Computed values

[GGA-PBE] Zr2Si6C5Ge3 in P3m1, No. 156: volume per atom = 14.8 Å³/atom
[GGA-PBE] RuCoPd2Si8 (ruthenium cobalt palladium silicide) in P2/m, No. 10, at 2.5 gigapascals: volume per atom = 14.8 Å³/atom
[PET-MAD-S 1.6 (machine-learned potential)] InAl2Sb3 in P3m1, at 1.5 GPa: volume per atom = 30.3 Å³/atom
[PET-OMat-S (machine-learned potential)] Sc3Al2N5 in R-3m, -1.5% biaxial strain in the (0001) plane: volume per atom = 10.0 Å³/atom
[GGA-PBEsol] vacancy-ordered double perovskite Cs2TeI6: volume per atom = 43.5 Å³/atom
[Vashishta (force field)] SiO2 in P6_522, No. 179: volume per atom = 17.8 Å³/atom; vs experimental value: SiO2 (P3221): volume = 12.55 Å³/atom (diffraction)
[GGA-PBEsol] Pt-Ni-Ag-Cu compound PtNiAgCu5 in Pmm2, No. 25: volume per atom = 12.4 Å³/atom
[CHGNet 0.3.0 (machine-learned potential)] chalcopyrite AgGaS2 in I-42d: volume per atom = 22.0 Å³/atom; vs experimental value: volume = 21.30 Å³/atom (diffraction)
[PBE+U] SrFeAlO4 (strontium iron aluminum oxide) in C2, No. 5: volume per atom = 14.9 Å³/atom
[PBE+D3(BJ)] Sc4Te3 in R-3m: volume per atom = 24.9 Å³/atom
[GGA-PBE] Hf2N in P42/mnm, +2% uniaxial strain along [001]: volume per atom = 15.7 Å³/atom
[GGA-PBE] AlBSb2 in P-4m2, No. 115: volume per atom = 24.3 Å³/atom